Calculated properties

Q: What does GGA-PBEsol give for IrMo (P$\bar{3}$m1, No. 164)?
A: The mean atomic volume is 14.8 Å3/atom.
Experiment gives IrMo (Pmma) a volume of 14.64 Å³/atom (diffraction).

Q: What does GGA-PBEsol give for V$_{2}$TiHfSi$_{4}$ (Pmmm, No. 47)?
A: The lattice constant a is 3.523 Å, the lattice constant b is 4.288 Å, the unit-cell edge length c is 7.449 Å, the theoretical density is 6.502 g cm⁻³ and the average nearest-neighbor distance is 2.518 Å.

Task: estimate the revTPSS result for InGa3Al2N6 (Cm).
Answer: electron band mass 0.18 m₀

Task: estimate the HSEsol result for an isolated sheet of La$_{2}$SSe$_{2}$.
Answer: electron affinity (EA) 4.43 eV

Q: What does mBJ give for AlGaYN$_{3}$ (Cm, No. 8)?
A: The calculated direct gap E$_{g}$,dir is 3.612 eV.

Task: estimate the GGA-PBEsol result for ordered Ga$_{0.75}$Al$_{0.25}$N (Pm, No. 6) (at 4 gigapascals).
Answer: lattice constant a 5.112 Å, lattice constant b 3.146 Å, unit-cell edge length c 5.445 Å, theoretical density 5.541 g cm⁻³, average nearest-neighbor distance 1.907 Å and smallest first-neighbour distance of aluminum 1.883 Å

Q: What does GGA-PBEsol give for PbMgSSe (P3m1, No. 156)?
A: The lattice constant a is 4.270 Å, the unit-cell edge length c is 7.605 Å, the theoretical density is 4.735 g cm⁻³ and the average nearest-neighbor distance is 2.575 Å.

Task: estimate the PBE+D3 result for As (Cmce).
Answer: mean atomic volume 23.4 Å3/atom
Measurements on As (Cmce) find a volume of 22.43 Å³/atom (diffraction).

Q: What does DFT-LDA give for TiPb$_{9}$O$_{11}$ (P4, No. 75)?
A: The calculated band gap is 1.64 eV.

Q: What does RPBE give for NiFe$_{2}$ (Fm$\bar{3}$m, No. 225)?
A: The mean atomic volume is 14.1 Å3/atom.

Q: What does GGA-PBE give for LiNbO3-type magnesium metasilicate?
A: The enthalpy of formation is -2.61 eV atom⁻¹.
Experimentally, MgSiO3 (enstatite, Pbca) has a formation enthalpy of -1548.9 kJ/mol (298 K).

Q: What does GGA-PBEsol give for cubic strontium titanium oxide (at 20 gigapascals)?
A: The softest optical mode frequency at q = 0 (negative if unstable) is 149.3 1/cm, the average ε$_{∞}$ is 6.237, the static refractive index n(0) averaged over directions is 2.498 and the Δn (n$_{e}$ − n$_{o}$) is 0.000.
In the lab, SrTiO3 (Pm-3m) at ambient pressure shows a refractive index of 2.2907 (at 1400 nm). In the lab, SrTiO3 (perovskite, Pm-3m) at ambient pressure shows an electronic permittivity of 5.2. In the lab, SrTiO3 (phase not stated) at ambient pressure shows a size of the birefringence of 0.001 (single crystal, 99% 18O-substituted, ferroelectric, approximate low-temperature maximum, zero field, rotating analyzer).

Task: estimate the rigid-ion Morse (force field) result for Ba3GeO5 (I4/mcm).
Answer: mean atomic volume 17.6 Å3/atom

Task: estimate the PBE+D3(BJ) result for Sb$_{2}$Se$_{2}$Te (R$\bar{3}$m, No. 166) ((0001) in-plane biaxial strain of +3%).
Answer: mean atomic volume 28.6 Å3/atom
Measurements on unstrained Sb2Se2Te (R3m) find a volume of 28.79 Å³/atom (diffraction).

Task: estimate the GGA-PBEsol result for rhenium trioxide (ReO$_{3}$) (P6$_{3}$22, No. 182).
Answer: near-Fermi-level density of states (DOS, window half-width ≈ 0.2 eV) 0.215 states/eV per atom

Task: estimate the GGA-PBE result for SnPd$_{2}$Li (Fm$\bar{3}$m, No. 225).
Answer: lattice constant a 6.352 Å, theoretical density 8.774 g cm⁻³ and average nearest-neighbor distance 2.750 Å
Experimentally, it has a = 6.264 Å (Heusler L21, 300 K, powder XRD).

Q: What does rVV10 give for L12 ZnPt$_{3}$ (Pm$\bar{3}$m, No. 221)?
A: The mean atomic volume is 15.6 Å3/atom.
In experiments on ZnPt3 (Pm-3m), the volume is 14.75 Å³/atom (diffraction).

Task: estimate the r2SCAN+D3(BJ) result for Bi$_{2}$Mg$_{3}$S$_{2}$Cl$_{8}$ (C2/m, No. 12).
Answer: mean Mg-site bond distance (CN = 2) 2.367 Å

Task: estimate the PET-OMAD-S (machine-learned potential) result for C16 Zr2Ni (I4/mcm) (+1% biaxial strain in the (001) plane).
Answer: mean atomic volume 17.8 Å3/atom
When unstrained Zr2Ni (I4/mcm) is measured, the volume is 18.47 Å³/atom (diffraction).

Task: estimate the r²SCAN result for Pd$_{6}$GeBi (R$\bar{3}$m, No. 166) ((0001) in-plane biaxial strain of +1.5%).
Answer: strain perpendicular to the (0001) plane -1.322 %

Task: estimate the GGA-PBE result for ordered TiGe$_{0.25}$Si$_{1.75}$ (C2, No. 5) (+2.4% strain applied along the [001] axis).
Answer: lattice constant a 4.811 Å, lattice constant b 8.289 Å, unit-cell edge length c 8.812 Å, theoretical density 4.354 g cm⁻³, average nearest-neighbor distance 2.582 Å and smallest first-neighbour distance of germanium 2.628 Å

Task: estimate the GGA-PBE result for ordered Ge$_{0.75}$Si$_{0.25}$ (R3m, No. 160) ((11$\bar{2}$0) in-plane biaxial strain of +2.4%).
Answer: mean atomic volume 23.9 Å3/atom

Task: estimate the HSE06@PBE result for ordered BeSe$_{0.75}$S$_{1.25}$ (P1, No. 1).
Answer: calculated band gap 1.55 eV

Q: What does DFT-LDA give for Ga2AlN3 (P3m1) (+1.5% uniaxial strain along [11-20])?
A: The mean atomic volume is 10.9 Å3/atom.

Task: estimate the SevenNet-l3i5 (machine-learned potential) result for CuAu-I ordered InGaAs2 (P-4m2) (-1.5% biaxial strain in the (001) plane).
Answer: strain energy 3.024 meV/atom and average in-plane normal stress (+ tensile, − compressive) -1.224 GPa

Task: estimate the revPBE result for Ta$_{2}$Si$_{4}$CGe$_{5}$ (P3m1, No. 156).
Answer: near-Fermi-level density of states (DOS, window half-width ≈ 0.4 eV) 0.557 states/eV per atom

Q: What does r²SCAN give for TlAgLi$_{2}$ (Fm$\bar{3}$m, No. 225)?
A: The mean atomic volume is 17.5 Å3/atom.

Task: estimate the GGA-PBE result for beta-iron monoboride (Pnma, No. 62).
Answer: longest Fe–neighbour distance in the first coordination sphere 2.152 Å

Q: What does PET-OMat-S (machine-learned potential) give for ordered InP$_{0.5}$Sb$_{0.5}$ (R3m, No. 160) ((0001) in-plane biaxial strain of +1%)?
A: The mean atomic volume is 31.8 Å3/atom.

Task: estimate the MACE-MPA-0 (machine-learned potential) result for Sn$_{2}$CdSe$_{2}$Te (Imm2, No. 44).
Answer: softest optical mode frequency at q = 0 (negative if unstable) -48.80 1/cm

Task: estimate the r²SCAN result for rock salt zirconium monocarbide ((110) in-plane biaxial strain of +1.6%).
Answer: theoretical density 6.394 g cm⁻³, average nearest-neighbor distance 2.367 Å, smallest first-neighbour distance of carbon 2.367 Å, longest C–neighbour distance in the first coordination sphere 2.394 Å and strain perpendicular to the (110) plane -0.765 %
As measured, unstrained ZrC (cubic, Fm-3m) has a density of 6.56 g/cm³ (theoretical).

Task: estimate the GGA-PBEsol result for InGaO3 (Cm) (+3.6% biaxial strain in the (001) plane).
Answer: calculated band gap 0.94 eV
As measured, unstrained InGaO3 (β-Ga2O3 type, C2/m) has a band gap of 3.3 eV (approximate).